{"formula": "Mg6SeS5", "sg": "P-62m", "xc": "HSE06 hybrid DFT", "V/N [Å³/atom]": 18.1}
{"formula": "trigonal CsGeSbI6", "sg": "P312, trigonal", "xc": "r²SCAN+SOC", "V/N [Å³/atom]": 50.8}
{"formula": "SiF4", "sg": "I-43m", "case": "at 6 GPa", "measured": "SiF4 (I-43m) at ambient pressure: volume = 15.83 Å³/atom (diffraction)", "xc": "r²SCAN+D3(BJ)", "V/N [Å³/atom]": 11.7}
{"formula": "Ca2Cu3Si", "sg": "R-3m", "xc": "MS2", "V/N [Å³/atom]": 16.9}
{"formula": "tetragonal CrMoNi8", "sg": "P4/m, tetragonal", "xc": "r2SCAN meta-GGA", "V/N [Å³/atom]": 10.9}
{"formula": "monoclinic CdZn3Se2Te2", "sg": "Cm, monoclinic", "case": "+2.4% equibiaxial strain in (001)", "xc": "PET-MAD-S 1.6+D3(BJ) (machine-learned potential)", "V/N [Å³/atom]": 27.2}
{"formula": "Si", "sg": "Cmcm", "measured": "Si (Fd-3m): volume = 20.02 Å³/atom (300 K, diffraction)", "xc": "r2SCAN meta-GGA", "V/N [Å³/atom]": 15.0}
{"formula": "GaP", "sg": "P42/mnm", "measured": "GaP (F-43m): volume = 20.24 Å³/atom (diffraction)", "xc": "PET-OMAD-S (machine-learned potential)", "V/N [Å³/atom]": 21.2}
{"formula": "tetragonal BaPtAl3", "sg": "I4mm, tetragonal", "xc": "r²SCAN+SOC", "V/N [Å³/atom]": 22.1}
{"formula": "orthorhombic FrK4Br5", "sg": "Immm, orthorhombic", "case": "+1.2% uniaxial strain parallel to [010]", "xc": "DFT (PBEsol)", "V/N [Å³/atom]": 38.7}
{"formula": "tetragonal K2PtCl4", "sg": "P4/mmm, tetragonal", "measured": "volume = 29.23 Å³/atom (diffraction)", "xc": "MS-B86bl", "V/N [Å³/atom]": 33.0}
{"formula": "B4 MgO", "measured": "MgO (Fm-3m): volume = 9.34 Å³/atom (diffraction)", "xc": "HISS", "V/N [Å³/atom]": 11.7}